Simulation summary

| compound | symmetry | system | observed | method | remark | result |
|---|---|---|---|---|---|---|
| fcc Ni | - | - | volume 10.94 Å³/atom (diffraction) | RPBE | - | volume per atom 11 Å^3/atom |
| Pb$_2$TiSnO$_6$ | P4/mmm | - | - | GGA-PBEsol | - | frequency of the lowest Γ-point optical mode (negative values denote imaginary frequencies) -169.9 cm⁻¹; average high-frequency dielectric constant 7.219 |
| TaOTe | Pmn2$_1$ | - | - | GGA-PBE | - | N(E) within ~0.2 eV of E$_F$ 0.608 states/eV per atom |
| NiCuAl$_2$ | P4/mmm | +2% biaxial strain in the (001) plane, other dimensions held | - | GGA-PBE | - | ⟨d$_{NN}$⟩ 2.559 angstrom; shortest Ni nearest-neighbour distance 2.539 angstrom; distance from Ni to its farthest first-shell neighbor 2.539 angstrom |
| Li2TaPO6 | P4/m | - | - | GGA-PBE | - | frequency of the lowest Γ-point optical mode (negative values denote imaginary frequencies) -526.6 cm⁻¹ |
| ordered Sn$_{0.5}$Si$_{0.5}$C | P3m1 | - | - | MACE-MPA-0 (machine-learned potential) | - | bulk modulus 161 GPa |
| Cu$_2$CoSnS$_4$ | Fmm2 | - | Cu2CoSnS4 (I-42m): volume 19.63 Å³/atom (diffraction) | GGA-PBEsol | - | volume per atom 19 Å^3/atom |
| CaZn$_3$S$_4$ | Amm2 | - | - | WC | - | electron effective mass 0.19 m_0 |
| ZrZn$_3$ | Pm$\bar{3}$m | - | - | GGA-PBE | - | bulk modulus 94 GPa |
| Sr2CrReO6 | Fm-3m | - | Sr2CrReO6 (Fm-3m): band gap 0.21 eV (film, optical absorption and electrical transport) | SCAN | doubtful | calculated band gap 0.0 eV |
| perovskite CsCaF$_3$ | - | - | - | GGA-PBE | - | electron effective mass 0.45 m_0 |
| Hf$_2$CSi | R$\bar{3}$m | - | - | r2SCAN+rVV10 | doubtful: it includes the strain energy of another functional's geometry | E$_f$ -0.8 eV per atom |
| WNi$_2$Al | Fm$\bar{3}$m | - | - | EAM (force field) | without LO-TO splitting | highest phonon wavenumber at q = 0 (without LO–TO splitting) 284 cm⁻¹ |
| ordered In$_{0.5}$Ga$_{0.5}$Se | P4/mmm | - | - | PET-MAD-S 1.6 (machine-learned potential) | - | volume per atom 23 Å^3/atom |
| HfSnS$_4$ | I$\bar{4}$ | - | - | GGA-PBE | - | m$_h$* (harmonic average over directions) 1.471 m_0 |
| As$_3$Ga$_3$N$_4$Sb$_2$ | P3m1 | - | - | r2SCAN+rVV10 | - | N(E) within ~0.4 eV of E$_F$ 0.313 states/eV per atom |
| Zr$_3$NbC$_4$ | R$\bar{3}$m | +1% biaxial strain in the (0001) plane, other dimensions held | - | PET-OMAD-S (machine-learned potential) | - | strain energy per atom 4.045 meV/atom; mean in-plane stress (negative in compression) 5.205 GPa |
| S | P3121 | - | S (orthorhombic, Fddd): bulk modulus 7.7 GPa | GGA-PBEsol | - | bulk modulus 12 GPa |
| high-temperature clinoenstatite (MgSiO$_3$) | - | -2% uniaxial strain along [010] | - | PET-OMAD-S (machine-learned potential) | - | strain energy per atom 1.617 meV/atom; σ$_{uniaxial}$ (tensile > 0) -2.376 GPa |
| Se | P3121 | +0.5% uniaxial strain along [0001] | unstrained Se (P3121): volume 27.26 Å³/atom (diffraction) | r2SCAN+D3(BJ) | doubtful: it relaxed to a cell whose proportions differ from the given one's by over 8% | volume per atom 27 Å^3/atom |
| ordered Ga$_{0.75}$Al$_{0.25}$As$_{0.25}$Sb$_{0.75}$ | P3m1 | -2% biaxial strain in the (10-10) plane | - | MACE-MPA-0 (machine-learned potential) | - | volume per atom 28 Å^3/atom |
| Cs$_3$LuI$_3$Br$_3$ | R3m | at 1 GPa | - | GGA-PBE | - | volume per atom 47 Å^3/atom |
| CoNi3Si8 | Pmmm | +1% biaxial strain in the (001) plane | - | PET-MAD-S 1.6 (machine-learned potential) | - | frequency of the lowest Γ-point optical mode (negative values denote imaginary frequencies) 141.5 cm⁻¹ |
| AgSi4 | Fmmm | - | - | PET-MAD-S 1.6 (machine-learned potential) | - | volume per atom 18 Å^3/atom |